Calculated properties

When a neutral Ga-on-Al antisite (Ga_Al) (site 1 of 6) in monoclinic Al₆GaN₈Y [Pm, no. 6] (32-site supercell) is calculated with PBE0@PBE, the theoretical max. energy gap near EF is 4.680 eV and the theoretical gap between the highest occupied and lowest unoccupied levels is 4.680 eV.
We ran DFT (LDA) on the hexagonal CoRe₃ (101̄0) surface [P6₃/mmc, no. 194] (thickness t = 4.6 Å) and found that its surface energy σ is 3.8 J m-2.
We ran DFT-PBE on the (10-10) surface of PtCu5 [P-3m1] (6.8 Å film) and found that its work function φ is 4.8 eV.
When N replacing O (N_O) (site 1 of 2) in monoclinic AsClO₄Y₄ [P2/m, no. 10] (doped with 25% nitrogen) is calculated with DFT-HSE06, the theoretical gap between the highest occupied and lowest unoccupied levels is 0.000 eV.
When the tetragonal Co₂Si₂Th (100) surface [I4/mmm, no. 139] (thickness t = 4.0 Å) is calculated with DFT-PBEsol, the density of states N(E) averaged over approximately EF ± 0.2 eV is 0.539 states/eV per atom and the largest local spin magnetic moment μ_spin is 0.000 μB.
As measured, KI (Fm-3m) has an ionisation energy of 7 eV (approximate intrinsic photoelectric threshold, photoemission threshold). When the cubic potassium iodide (110) surface [Pm3̄m, no. 221] (thickness t = 12.3 Å) is calculated with PBE0@PBE, the ionization potential (IP) is 6.1 eV.
As measured, ZnS (P63mc) has a volume of 19.81 Å³/atom (diffraction). We ran Stillinger-Weber (force field) on 9R-zinc sulphide [R3m, no. 160] and found that its atomic volume is 20 Å³/atom.
We ran DFT-PBE on the (001) surface of RhGe [Pnma] (9.7 Å film) (remark: doubtful: it includes the strain energy of another functional's geometry) and found that its surface energy σ is 1.6 J m-2.